Calculations on tetragonal intermetallic HfTiMnFe [No. 99] with DFT (r2SCAN) yield a volume per atom of 15.6 Å3/atom.

With DFT (r2SCAN), we obtain for ScPd5Ga2 [I4/mmm] a volume per atom of 15.1 Å3/atom.

Calculations on Fe2OF3 [Cmcm] with r2SCAN+U yield a volume per atom of 11.6 Å3/atom.

With DFT (r2SCAN), we obtain for orthorhombic intermetallic Y2ScMg [No. 65] a volume per atom of 28.6 Å3/atom.

Calculations on tetragonal intermetallic Ta4NbRu3 [No. 123] with DFT (r2SCAN) yield a volume per atom of 16.1 Å3/atom.

With DFT (r2SCAN), we obtain for cubic Cu6TiGeSe8 [No. 216] a volume per atom of 21.3 Å3/atom.

With DFT (r2SCAN), we obtain for monoclinic Dy2Co3Si5 (dysprosium cobalt silicide) [No. 15] a volume per atom of 14.6 Å3/atom. When it is measured, the volume is 14.69 Å³/atom (diffraction).

With DFT (r2SCAN), we obtain for tetragonal intermetallic PtAu6Zn [No. 139] a volume per atom of 16.8 Å3/atom.

Calculations on D019 Fe3Sn [No. 194] with DFT (r2SCAN) yield a volume per atom of 14.2 Å3/atom. As measured, it has a volume of 13.98 Å³/atom (diffraction).

With DFT (r2SCAN), we obtain for tetragonal intermetallic NbPd3Al2 [No. 123] a volume per atom of 14.8 Å3/atom.

With DFT (r2SCAN), we obtain for tetragonal intermetallic Ba2MgZn4Ga3 [No. 115] a volume per atom of 22.7 Å3/atom.

Calculations on C10H17AuCuN6O [P-1] with r2SCAN+rVV10 yield a volume per atom of 10.2 Å3/atom.

With r2SCAN+rVV10, we obtain for hexagonal Sb3NS3 [No. 176] a volume per atom of 24.9 Å3/atom.

With r2SCAN+U, we obtain for monoclinic Na2PbUBr8 (sodium lead uranium bromide) [No. 10] a volume per atom of 34.9 Å3/atom.

Calculations on Eu4OI6 [P63mc] with r2SCAN+rVV10 yield a volume per atom of 33.4 Å3/atom. When it is measured, the volume is 34.07 Å³/atom (293 K, diffraction).

Calculations on orthorhombic intermetallic Y6Ag5In [No. 65] with DFT (r2SCAN) yield a volume per atom of 24.4 Å3/atom.

With DFT (r2SCAN), we obtain for rhombohedral intermetallic YHf3Ru4 [No. 166] a volume per atom of 17.5 Å3/atom.

With DFT (r2SCAN), we obtain for monoclinic intermetallic TiV4Fe [No. 12] a volume per atom of 13.6 Å3/atom.

With DFT (r2SCAN), we obtain for CoRh2Al8 [Immm] a volume per atom of 14.4 Å3/atom.

Calculations on tetragonal intermetallic Ca3MgPd4 [No. 123] with DFT (r2SCAN) yield a volume per atom of 20.0 Å3/atom.

With r2SCAN+rVV10, we obtain for rhombohedral Au2BiSb (gold bismuth antimonide) [No. 166] a volume per atom of 23.9 Å3/atom.

Calculations on monoclinic K3SrPu2O9 (potassium strontium plutonium oxide) [No. 8] with r2SCAN+U yield a volume per atom of 16.3 Å3/atom.

With r2SCAN+rVV10, we obtain for Na4Dy3TmSe8 [R-3m] a volume per atom of 24.8 Å3/atom.

Calculations on tetragonal intermetallic Y2AgZn4Al3 [No. 115] with DFT (r2SCAN) yield a volume per atom of 18.6 Å3/atom.

Calculations on TlRuV2O8 [C2/m] with DFT (r2SCAN) yield a volume per atom of 16.0 Å3/atom.

Calculations on monoclinic intermetallic TaW3 [No. 8] with DFT (r2SCAN) yield a volume per atom of 16.3 Å3/atom.

Calculations on Li5Hf2F13 [C2/m] with DFT (r2SCAN) yield a volume per atom of 11.3 Å3/atom.

With r2SCAN+rVV10, we obtain for CsNa3Pb4Br12 [Im-3] a volume per atom of 35.0 Å3/atom.

With DFT (r2SCAN), we obtain for monoclinic Sr2CaUN4 (strontium calcium uranium nitride) [No. 10] a volume per atom of 16.3 Å3/atom.

With DFT (r2SCAN), we obtain for orthorhombic Sc2Cr4Si5 (scandium chromium silicide) [No. 72] a volume per atom of 13.8 Å3/atom.

With r2SCAN+rVV10, we obtain for BaLa4Se5 [C2/m] a volume per atom of 29.3 Å3/atom.

Calculations on orthorhombic intermetallic FeNi3 [No. 44] with DFT (r2SCAN) yield a volume per atom of 10.9 Å3/atom. When FeNi3 (Pm-3m) is measured, the volume is 11.14 Å³/atom (diffraction).